Computed values

Q: What does PET-OMAD-S (machine-learned potential) give for B2 YAu [Pm-3m]?
A: The GH is 34.43 GPa, the E_VRH is 91.50 GPa, the stiffness matrix element C11 is 129.0 GPa, the stiffness matrix element C12 is 69.13 GPa, the stiffness matrix element C44 is 37.79 GPa and the Voigt-Reuss-Hill Poisson ratio ν_VRH is 0.329.

Q: What does PBE+D3(BJ) give for wurtzite CdSe [P63mc] (-1% biaxial strain in the (0001) plane)?
A: The cell volume per atom is 28.6 A^3/atom.
Measurements on unstrained CdSe (P63mc) find a volume of 28.05 Å³/atom (diffraction).